Formula & Space group & Case & Method & Remark & Result & expt. \\
\hline
(10-10) WC-type hafnium monosulfide surface & - & - & r2SCAN & - & surface energy σ 1.75 J m⁻² & - \\
ScZr$_5$N$_4$ & C2/m & - & r2SCAN & - & ΔH$_f$ -1.60 eV/atom & - \\
M'-type yttrium orthotantalate & - & - & r2SCAN for the defects, against the other code's G0W0 band edges & - & Fermi-level limit for hole doping measured upward from the one-shot GW valence band top 1.61 eV; n-type pinning energy below the G0W0 conduction band minimum 0.54 eV & - \\
(001) La$_{16}$Pd$_{15}$AuSb$_{32}$ surface & I-42m & - & r2SCAN+rVV10 & - & surface energy σ 1.05 J m⁻² & - \\
Zn$_3$In$_2$Se$_6$ & R3 & - & HSE06 & - & ΔH$_f$ -0.77 eV/atom & - \\
HfTaC2 & R-3m & - & r2SCAN+rVV10 & - & shear modulus 224 GPa; elastic modulus (E) 537 GPa & HfTaC2 (alloy, Fm-3m): Young's modulus 523.8 GPa \\
Y$_3$GeSe$_2$ & Immm & - & r2SCAN+rVV10 & - & magnetic moment per atom 0.00 Bohr magnetons per atom & - \\
Cr$_3$AlC$_2$ MAX phase & - & - & PBEsol & - & magnetic moment per atom 0.20 Bohr magnetons per atom & - \\
K$_2$Hg$_2$NiBr$_8$ & C2/m & - & HSE06 & - & calculated band gap 2.89 eV & - \\
(100) Sr$_3$Sn$_2$Se$_7$ surface & P2$_1$/c & - & r2SCAN+rVV10 & - & ionization energy 5.59 eV & - \\
(0001) Pd$_3$Tl$_2$S$_2$ surface & R-3m & - & RPBE & - & electron work function 4.27 eV & - \\
θ-TaN & P-6m2 & interstitial F & r2SCAN & - & binding energy of a single interstitial F atom -0.95 eV; relaxation volume Ω$_{rel}$ of an interstitial fluorine atom 10.4 Å³; net spin moment change of the simulation cell after inserting one fluorine atom 0.00 μB & - \\
(131) Mg$_2$RhIn$_5$ surface & Cmcm & - & r2SCAN & - & surface energy σ 0.59 J m⁻² & - \\
LiCu$_6$Al$_3$ & P2$_1$/m & - & r2SCAN & - & volume 12.5 Å³/atom & - \\
Sc$_{16}$Ge$_7$SbSe$_{32}$ & P-43m & - & HSEsol & - & ΔH$_f$ -1.36 eV/atom & - \\
Bi$_3$InTa$_4$O$_{16}$ & P2 & - & r2SCANh & - & volume 13.4 Å³/atom & - \\
ordered Sc$_2$Ge$_{1.875}$Si$_{0.125}$O$_7$ & R-3m & - & HSE06 & - & calculated E$_g$ (with SOC) 5.57 eV & - \\
Cu$_{16}$MnGa$_{15}$Se$_{24}$S$_8$ & P1 & - & r2SCAN & - & maximum local magnetic moment 4.07 μB; magnetization 0.04 T; magnitude of the spin polarisation of the Fermi-level density of states 68 %; ferromagnetic stabilization energy relative to the lowest competing magnetic order 6 meV per magnetic atom & - \\
La$_2$Si$_3$O$_9$ & P6$_3$/m & - & r2SCAN & - & static dielectric constant κ 9.1 & - \\
Sr$_3$Ga$_2$As$_4$ & C2/c & temperature: 300 & Boltzmann equation in r2SCAN & - & r2SCAN BTE lattice thermal conductivity at room temperature, averaged over x, y and z 1.54 W m⁻¹ K⁻¹; lattice thermal conductivity along the least conductive direction at room temperature (BTE, r2SCAN) 1.22 W m⁻¹ K⁻¹; r2SCAN Boltzmann-transport lattice thermal conductivity anisotropy (highest/lowest direction) at room temperature 1.40; mean relative phonon linewidth at room temperature (BTE, r2SCAN) 1.90 %; Wigner coherence term as a fraction of the total lattice thermal conductivity at room temperature (r2SCAN, Boltzmann transport) 12.00 % & - \\
trivanadium tetrasulfide & P6$_3$/m & - & r2SCAN & - & B$_0$ 58 GPa & - \\
Zr$_2$IrZn & Fm-3m & - & r2SCAN, harmonic & - & lowest Γ-point optical phonon frequency (r2SCAN, negative if imaginary) 72 cm^-1; max. phonon frequency at q = 0 (r2SCAN, without NAC) 190 cm^-1; softest cell-doubling zone-boundary phonon in r2SCAN (imaginary frequencies given as negative) -81 cm^-1; frequency of the leading phonon instability in r²SCAN (negative, 0 if no mode is unstable) -81 cm^-1; highest lattice vibrational frequency from the r2SCAN meta-GGA 245 cm^-1 & - \\
(001) Ba$_3$Nb$_2$O$_7$ surface & I4/mmm & - & r2SCAN & on (001), next to Ba and O & H$_2$ dissociation barrier starting from the gas-phase molecule at the r2SCAN level 0.228 eV; final-state energy for H$_2$ dissociation onto adjacent sites (r2SCAN) 0.22 eV; H$_2$ dissociation TS energy (r2SCAN) 0.23 eV & - \\
monoclinic copper germanium sulphide & Cc & - & r2SCAN+rVV10 & - & magnetic moment per atom 0.00 Bohr magnetons per atom & - \\
(110) Zn$_{16}$NbW$_7$O$_{32}$ surface & C2 & - & r2SCAN+U & - & surface energy σ 0.45 J m⁻² & - \\
FeCoB & Fmmm & - & r2SCAN & - & density 7.87 g/cm³; energy relative to competing phases 45 meV/atom; cohesive energy E$_c$ 5.41 eV/atom; density of states at the Fermi level 0.51 per eV per atom & - \\
(101) Ca$_2$NbO$_4$ surface & Pbam & - & r2SCAN+rVV10 & - & surface energy σ 1.14 J m⁻² & - \\
NaYI₄ & No. 13 & - & r2SCAN & - & B$_0$ 14 GPa & - \\
PdV$_2$O$_6$ & C2/c & - & r2SCANh & - & volume 13.9 Å³/atom & - \\
Zr$_6$Co$_2$N & C2/m & - & r2SCAN & - & ΔH$_f$ -0.58 eV/atom & - \\
Sc$_4$CSb$_2$ & I4/mmm & - & r2SCAN+rVV10 & - & ΔH$_f$ -1.01 eV/atom & - \\
Sc$_4$Mg$_3$Cu & Im-3m & - & r2SCAN & - & density 3.07 g/cm³; energy relative to competing phases 74 meV/atom; cohesive energy E$_c$ 3.17 eV/atom; density of states at the Fermi level 0.56 per eV per atom & - \\